1. MnFe2CoNi8 (P4/mmm): DFT-PBE atomic volume 11 Å^3/atom
2. platinum nickel silicide PtNiSi2 (Pmn21, No. 31): PET-OMat-S (machine-learned potential) atomic volume 14 Å^3/atom
3. copper indium oxide CuInO2 (Pna21, No. 33): SevenNet-0 (machine-learned potential) atomic volume 18 Å^3/atom [measured: CuInO2 (R-3m): volume = 13.60 Å³/atom (diffraction)]
4. iridium cobalt silicide Ir3Co5Si8 (Cm, No. 8): DFT-PBE atomic volume 13 Å^3/atom
5. inverse perovskite LiSrH3 (Pm-3m, No. 221): PET-OMat-S (machine-learned potential) atomic volume 11 Å^3/atom
6. silver lithium antimonide AgLi2Sb (Fm-3m, No. 225): SCAN atomic volume 17 Å^3/atom [measured: AgLi2Sb (F-43m): volume = 17.83 Å³/atom (diffraction)]
7. ordered Cd0.5Zn0.5S (P-4m2, No. 115): DFT-PBEsol atomic volume 22 Å^3/atom
8. Sn2GePb (P3m1, No. 156), [0001] axis strained uniaxially by -2%: SCAN atomic volume 33 Å^3/atom
9. tin oxide SnO2 (P42/nmc, No. 137): PET-OMAD-S (machine-learned potential) atomic volume 11 Å^3/atom [measured: SnO2 (P42/mnm): volume = 11.97 Å³/atom (diffraction)]
10. sphalerite (ZnS), (001) biaxial strain, ε = +3%: DFT-PBE atomic volume 21 Å^3/atom [measured: unstrained ZnS (F-43m): volume = 19.09 Å³/atom (diffraction)]
11. InAlP2 (Pmn21): SevenNet-l3i5+D3(BJ) (machine-learned potential) atomic volume 23 Å^3/atom
12. Au-Ag-Sn compound AuAg3Sn4 (C2/m, No. 12): DFT-PBEsol atomic volume 23 Å^3/atom